According to r2SCAN, Co5(PO4)3 in C2 has a formation enthalpy of -1.70 eV per atom.
According to r2SCAN, NiTa3S6 in P63/mcm has a max. atomic moment of 1.20 Bohr magnetons, a saturation magnetization of 0.11 T, an absolute spin polarisation at the Fermi level of 27 % and a ferromagnetic stabilization energy relative to the lowest competing magnetic order of 16 meV per magnetic atom.
According to r²SCAN+rVV10, Rb2NiVS4 in No. 70 has a crystal density of 3.31 g/cm^3, a formation energy ΔE_cp relative to the most competing phases of -16 meV per atom and a cohesive energy E_c of 4.17 eV per atom.
According to r²SCAN+D4, AlOCl in No. 29 has a vacuum-level shift from one side of a freestanding layer to the other of 0.00 eV.
At the r²SCAN+U level, CuVCl3 in No. 167 shows a max. atomic moment of 2.50 Bohr magnetons, a saturation magnetization of 0.00 T and a ferromagnetic stabilization energy relative to the lowest competing magnetic order of -2.6 meV per magnetic atom.
According to r2SCAN, CsFe2As2 in No. 139 has a computed energy gap of 0.26 eV. In experiments on CsFe2As2 (I4/mmm), the band gap is 0 eV (a metal, no gap).
According to PBE, NiPdPt in No. 186 has a crystal density of 13.99 g/cm^3, a formation energy ΔE_cp relative to the most competing phases of 84 meV per atom, a cohesive energy E_c of 4.65 eV per atom and a total density of states (TDOS) at E_F of 1.94 per eV per atom.
At the PBE level, KCoF3 in P4/mmm shows a crystal density of 3.71 g/cm^3, a formation energy ΔE_cp relative to the most competing phases of 23 meV per atom and a cohesive energy E_c of 4.05 eV per atom. When KCoF3 (cubic perovskite, Pm-3m) is measured, the density is 3.821 g/cm³ (298 K, X-ray density).